PET-OMat-S (machine-learned potential) gives monoclinic Al$_5$Ni$_3$ (space group C2/m) (+3% biaxial strain in the (001) plane, other dimensions held) an E$_{strain}$ of 14.83 meV per atom and an average in-plane normal stress (+ tensile, − compressive) of 5.370 GPa.
HSEsol gives hexagonal Nb$_3$Si$_2$Sn$_2$Zr (space group P$\bar{6}$m2) a calculated band gap of 0.00 eV.
DFT-PBEsol predicts that tetragonal Fe$_4$GaTi$_3$ (space group P4/mmm) (+4.5% biaxial strain in the (001) plane, other dimensions held) has a power reflection coefficient at 589 nm of 59.73 %, a n(589 nm) of 4.640, an extinction coefficient at 589 nm of 3.779, a n(193 nm) of 1.222 and an extinction coefficient at 193 nm of 2.292.
HSEsol predicts that trigonal S$_3$Se$_5$Sn$_2$V$_2$ (space group P3m1) (no spin) has a calculated band gap of 0.00 eV.
PET-MAD-S 1.6 (machine-learned potential) predicts that orthorhombic BPdPt (space group Pmn2$_1$) has a V/N of 13.0 A^3/atom.
DFT-PBEsol predicts that orthorhombic AuRbSe (space group Cmcm) (+2% biaxial strain in the (001) plane) has a V/N of 32.7 A^3/atom. As measured, unstrained AuRbSe (Cmcm) has a volume of 31.76 Å³/atom (diffraction).
DFT-PBEsol predicts that tetragonal AsAu$_2$GaSe$_4$ (space group I$\bar{4}$) (on the lattice of Ag2GaAsSe4) has a calculated band gap of 0.27 eV.
DFT-r2SCAN gives sphalerite-type cadmium selenide a Poisson's ratio ν$_H$ in the Hill approximation of 0.366, a longitudinal sound speed in the polycrystalline material of 3.631 km/s, a transverse elastic wave velocity in the polycrystal of 1.667 km/s and a Debye temperature from elastic constants of 182.2 K. As measured, CdSe (P63mc) has a Poisson's ratio of 0.37, a longitudinal speed of sound of 3.68 km/s (polycrystal, 295 K, ultrasonic pulse-echo), a transverse speed of sound of 1.59 km/s and a Debye temperature of 180 K.
DFT-r2SCAN predicts that monoclinic Ba$_2$CaS$_6$Ta (space group C2/m) has a ΔH$_f$ of -1.79 eV atom⁻¹.
r2SCAN0 gives rhombohedral Ga$_2$GeMgO$_6$ (space group R3) an onset of the high-absorption region (α ≥ 10/μm) of 6.947 eV, a power reflection coefficient at 589 nm of 7.949 %, a n(589 nm) of 1.785, an extinction coefficient at 589 nm of 0.000, a n(193 nm) of 2.097 and an extinction coefficient at 193 nm of 0.059.
r2SCAN+rVV10 predicts that CaPb2Br6 (space group R-3m) (remark: doubtful) has a reciprocal of the direction-averaged inverse hole effective mass of 1.205 mₑ.
DFT-r2SCAN gives Heusler CuNi$_2$Sn a V/N of 12.9 A^3/atom. Measurements on it find a volume of 13.05 Å³/atom (diffraction).
DFT-PBEsol gives In3Al2N2As3 (space group R3m) an average DOS within approximately ±0.2 eV of the Fermi level of 0.077 states/eV per atom.
DFT-HSE06 predicts that HgSe (space group P3221) has a V/N of 29.3 A^3/atom. In experiments on HgSe (F-43m), the volume is 28.15 Å³/atom (diffraction).
HSE06+D3(BJ) gives monoclinic C$_{18}$H$_{10}$Se$_2$ (space group P2$_1$/c) (remark: doubtful) a CBM effective mass of 3.51 mₑ.
rVV10 predicts that tetragonal oxygen (O) (space group P4$_2$/mnm) has a total magnetic moment per atom of 1.00 μ_B/atom.